Calculations on Tl2BaI4 [Cmmm] with r²SCAN yield a V/N of 50.4 Å³ per atom.
Calculations on Ni4BeH3 [I4mm] with r²SCAN yield a V/N of 6.9 Å³ per atom.
Calculations on CsC8P [C2/m] with r²SCAN yield a V/N of 18.1 Å³ per atom.
With r²SCAN, we obtain for CsLuSe2 [P63/mmc] a V/N of 31.2 Å³ per atom.
Calculations on V2W2GeC3 [P-6m2] (spin-paired calculation) with r²SCAN yield a V/N of 11.1 Å³ per atom.
Calculations on SmRh3 [R-3m] with GGA-PBE yield a V/N of 17.8 Å³ per atom.
With GGA-PBE, we obtain for Cr3Si-type Zr3Hg a V/N of 21.9 Å³ per atom. In experiments on it, the volume is 21.48 Å³/atom (diffraction).
Calculations on KIO2F2 [Pca21] with PBE0 yield a V/N of 18.3 Å³ per atom. In experiments on it, the volume is 17.53 Å³/atom (diffraction).
With r²SCAN, we obtain for LiMoN2F4 [I-4] a V/N of 13.6 Å³ per atom.
Calculations on FeHfTa4O13 [Cm] with GGA-PBE yield a V/N of 14.1 Å³ per atom.
With r2SCANh, we obtain for Ra2TeF2 [P-3m1] a V/N of 31.5 Å³ per atom.
Calculations on CsTi4Hg4 [Cmmm] with r²SCAN yield a V/N of 25.2 Å³ per atom.
With r2SCAN+rVV10, we obtain for ordered Ba0.5Ca0.5Cl2 [P212121] a V/N of 28.4 Å³ per atom.
Calculations on SrNi2As2 [I4/mmm] with r²SCAN yield a V/N of 18.2 Å³ per atom.
With GGA-PBE, we obtain for Ag4GeTe3 [R-3m] a V/N of 25.6 Å³ per atom.
Calculations on RbLi(NO3)2 [Cm] with r²SCAN yield a V/N of 14.0 Å³ per atom.
Calculations on TlCr4VS8 [Cm] with r²SCAN yield a V/N of 18.7 Å³ per atom.
Calculations on rosiaite-type SrSb2O6 with GGA-PBE yield a V/N of 15.1 Å³ per atom. In the lab, SrSb2O6 (P-31m) shows a volume of 14.35 Å³/atom (294 K, diffraction).
Calculations on Be4ReN5 [Cc] with r²SCAN yield a V/N of 8.6 Å³ per atom.
With r2SCAN+rVV10, we obtain for AgTcO4 [I-42m] a V/N of 14.5 Å³ per atom. When AgTcO4 (I41/a) is measured, the volume is 13.84 Å³/atom (100 K, diffraction).
Calculations on LiZnVO4 [Pc] with r²SCAN yield a V/N of 12.9 Å³ per atom.
Calculations on RbGdSe2 [R-3m] with r²SCAN yield a V/N of 31.4 Å³ per atom. As measured, it has a volume of 30.84 Å³/atom (153 K, diffraction).
Calculations on Mn2Pt [Pnma] with r²SCAN yield a V/N of 14.8 Å³ per atom.
With HSE, we obtain for NaLi3(SO4)2 [R-3m] a V/N of 9.6 Å³ per atom.